{"formula": "Al3GaIn3N7", "sg": "Cm, no. 8", "case": "neutral interstitial N (N_i), supercell of 42 atoms", "xc": "HSE06", "calculated width of the largest electronic gap close to E_F [eV]": 1.383, "calculated gap between the highest occupied and lowest unoccupied levels [eV]": 1.383, "total spin moment m_s of the cell [μB]": 1, "largest atomic spin magnetic moment [μB]": 0.246}
{"formula": "CuC2N3", "sg": "Cmcm", "case": "Ir substituting for Cu, 16.7% Ir", "xc": "rVV10", "calculated width of the largest electronic gap close to E_F [eV]": 0.831, "calculated gap between the highest occupied and lowest unoccupied levels [eV]": 0.000}
{"formula": "Ga4GeSb2Te", "sg": "I-42m, no. 121", "case": "Bi on the Sb site (Bi_Sb), on 1 of 10 sublattice sites", "xc": "r2SCANh", "calculated width of the largest electronic gap close to E_F [eV]": 0.938, "calculated gap between the highest occupied and lowest unoccupied levels [eV]": 0.938}
{"formula": "MgSeTe2Zn2", "sg": "P3m1, no. 156", "xc": "HSE06", "calculated width of the largest electronic gap close to E_F [eV]": 1.533, "calculated gap between the highest occupied and lowest unoccupied levels [eV]": 1.533}
{"formula": "NbVO5", "sg": "Pnma", "case": "Al substituting for V, 1 in 4", "xc": "r2SCAN+rVV10", "calculated width of the largest electronic gap close to E_F [eV]": 2.166, "calculated gap between the highest occupied and lowest unoccupied levels [eV]": 0.000}
{"formula": "MgSnAt4", "case": "neutral At vacancy (next to 1 Mg and 2 Sn) in a sheet, 36-atom cell", "xc": "HISS", "remark": "doubtful", "calculated width of the largest electronic gap close to E_F [eV]": 1.054}
{"formula": "MgCu2SnSe4", "sg": "I-42m", "xc": "r²SCAN", "calculated width of the largest electronic gap close to E_F [eV]": 0.377, "calculated gap between the highest occupied and lowest unoccupied levels [eV]": 0.229}
{"formula": "Al3GaN4", "sg": "I-42m, no. 121", "case": "neutral Al antisite on the Ga site (Al_Ga), supercell of 40 atoms", "xc": "HSE06", "calculated width of the largest electronic gap close to E_F [eV]": 4.581, "calculated gap between the highest occupied and lowest unoccupied levels [eV]": 4.581, "measured": "Al0.75Ga0.25N (alloy, wurtzite, P63mc): band gap 5.25 eV (film, 300 K, deep-UV photoluminescence)"}
{"formula": "4H-CSi", "case": "Se on the Si site (Se_Si) (site 2 of 2), on 1 of 16 sublattice sites", "xc": "GFN1-xTB (tight binding)", "remark": "doubtful", "calculated width of the largest electronic gap close to E_F [eV]": 0.762, "measured": "undoped CSi (4H, P63mc): band gap 3.25 eV (298 K)"}
{"formula": "Ba2H6Ru", "sg": "Fm-3m, no. 225", "xc": "HSE06", "calculated width of the largest electronic gap close to E_F [eV]": 3.199, "calculated gap between the highest occupied and lowest unoccupied levels [eV]": 3.199}
{"formula": "rhombohedral BiFeO3", "case": "vanadium on the Bi site, on 1 of 8 sublattice sites", "xc": "HSE06", "remark": "doubtful", "calculated width of the largest electronic gap close to E_F [eV]": 2.699}
{"formula": "GaNaTe2", "sg": "I-42d, no. 122", "xc": "HSE06", "calculated width of the largest electronic gap close to E_F [eV]": 2.343, "calculated gap between the highest occupied and lowest unoccupied levels [eV]": 2.343}
{"formula": "Ga4Al2N5P", "sg": "Cm", "case": "C substituting for P, 1 in 6", "xc": "HSE12s", "remark": "doubtful: the cells may be in different spin or electronic states, so their differences needn't come from the stated change", "calculated width of the largest electronic gap close to E_F [eV]": 0.479}
{"formula": "cubic O3SrTi", "xc": "HISS", "calculated width of the largest electronic gap close to E_F [eV]": 4.111, "calculated gap between the highest occupied and lowest unoccupied levels [eV]": 4.111, "measured": "band gap 3.25 eV (perovskite, indirect)"}
{"formula": "chalcopyrite CuGaTe2", "sg": "I-42d", "case": "Ru substituting for Ga, 1 in 10", "xc": "DSH", "remark": "doubtful: the run may have ended in a false, metastable or unconverged electronic or spin state", "calculated width of the largest electronic gap close to E_F [eV]": 0.404, "calculated gap between the highest occupied and lowest unoccupied levels [eV]": 0.000, "measured": "undoped CuGaTe2 (chalcopyrite, I-42d): band gap 1.23 eV"}
{"formula": "B6O13Zn4", "sg": "I-43m, no. 217", "case": "Cd on the Zn site (Cd_Zn), on 1 of 8 sublattice sites", "xc": "HSE06", "calculated width of the largest electronic gap close to E_F [eV]": 5.192, "calculated gap between the highest occupied and lowest unoccupied levels [eV]": 5.192, "measured": "undoped B6O13Zn4 (I-43m): band gap 5.8 eV"}
{"formula": "O7SnTi3", "sg": "P2_1/m, no. 11", "xc": "GFN1-xTB (tight binding)", "calculated width of the largest electronic gap close to E_F [eV]": 1.415, "calculated gap between the highest occupied and lowest unoccupied levels [eV]": 1.415}
{"formula": "HfSSe", "case": "neutral Se antisite on the Hf site (Se_Hf) (next to 2 S and 4 Se) in a sheet, supercell of 36 atoms", "xc": "HISS+SOC", "calculated width of the largest electronic gap close to E_F [eV]": 2.059, "calculated gap between the highest occupied and lowest unoccupied levels [eV]": 2.059}
{"formula": "AgAsIn2S2", "sg": "I-4m2, no. 119", "case": "Te on the As site (Te_As), on 1 of 5 sublattice sites", "xc": "HSE06", "calculated width of the largest electronic gap close to E_F [eV]": 0.603, "calculated gap between the highest occupied and lowest unoccupied levels [eV]": 0.000}
{"formula": "FeKSSe", "sg": "P2, no. 3", "xc": "SCAN+rVV10", "calculated width of the largest electronic gap close to E_F [eV]": 1.075, "calculated gap between the highest occupied and lowest unoccupied levels [eV]": 1.075}
{"formula": "CdCl6Na2Pb", "sg": "R3, no. 146", "case": "Ag on the Na site (Ag_Na) (site 1 of 2), on 1 of 8 sublattice sites", "xc": "HISS", "calculated width of the largest electronic gap close to E_F [eV]": 4.966, "calculated gap between the highest occupied and lowest unoccupied levels [eV]": 4.966}
{"formula": "KLuO2", "sg": "R-3m, no. 166", "case": "neutral O vacancy (V_O), supercell of 28 atoms", "xc": "DD-r2SCANH", "calculated width of the largest electronic gap close to E_F [eV]": 3.730, "calculated gap between the highest occupied and lowest unoccupied levels [eV]": 2.930}
{"formula": "tetragonal PbTiO3", "sg": "P4mm", "xc": "B1WC", "remark": "doubtful: it relaxed to a cell whose proportions differ from the given one's by over 8%", "calculated width of the largest electronic gap close to E_F [eV]": 2.985, "calculated gap between the highest occupied and lowest unoccupied levels [eV]": 2.985}
{"formula": "HgZnSe2", "sg": "Pmn21", "xc": "GW (G0W0 from r2SCAN)", "calculated width of the largest electronic gap close to E_F [eV]": 0.468, "calculated gap between the highest occupied and lowest unoccupied levels [eV]": 0.468}
{"formula": "AlGa2InSe4", "sg": "P3m1, no. 156", "case": "Zn on the Al site (Zn_Al) (next to 1 In and 3 Se), on 1 of 6 sublattice sites", "xc": "HSE06+D3(BJ)", "calculated width of the largest electronic gap close to E_F [eV]": 1.238, "calculated gap between the highest occupied and lowest unoccupied levels [eV]": 0.000}
{"formula": "Al2MgO4 spinel", "case": "Mo on the Al site (Mo_Al), on 1 of 16 sublattice sites", "xc": "DD-RSH-CAM", "calculated width of the largest electronic gap close to E_F [eV]": 6.413, "calculated gap between the highest occupied and lowest unoccupied levels [eV]": 6.413, "total spin moment m_s of the cell [μB]": 3}
{"formula": "HfO6PbSc2", "sg": "R3, no. 146", "xc": "HSE06", "calculated width of the largest electronic gap close to E_F [eV]": 4.288, "calculated gap between the highest occupied and lowest unoccupied levels [eV]": 4.288}
{"formula": "BaSi2-type Ge2Sr", "case": "neutral Sr vacancy (V_Sr) (11-fold site), supercell of 24 atoms", "xc": "RS-DDH", "calculated width of the largest electronic gap close to E_F [eV]": 0.401, "calculated gap between the highest occupied and lowest unoccupied levels [eV]": 0.401}
{"formula": "Cs3H5Mn", "sg": "I4/mcm, no. 140", "case": "Rb on the Cs site (Rb_Cs) (8-fold site), on 1 of 12 sublattice sites", "xc": "r²SCAN", "calculated width of the largest electronic gap close to E_F [eV]": 2.304, "calculated gap between the highest occupied and lowest unoccupied levels [eV]": 2.304}
{"formula": "CuGaSe4Si", "sg": "I-4, no. 82", "case": "neutral Cu vacancy (V_Cu), supercell of 35 atoms", "xc": "PBEsol", "calculated width of the largest electronic gap close to E_F [eV]": 1.627, "calculated gap between the highest occupied and lowest unoccupied levels [eV]": 0.000}
{"formula": "RaCdSbF", "sg": "P4/nmm", "xc": "HSE12s", "calculated width of the largest electronic gap close to E_F [eV]": 0.749, "calculated gap between the highest occupied and lowest unoccupied levels [eV]": 0.749}
{"formula": "half-Heusler GeIrNb", "case": "neutral Ge vacancy (V_Ge), supercell of 48 atoms", "xc": "PBEsol", "calculated width of the largest electronic gap close to E_F [eV]": 0.209, "calculated gap between the highest occupied and lowest unoccupied levels [eV]": 0.000}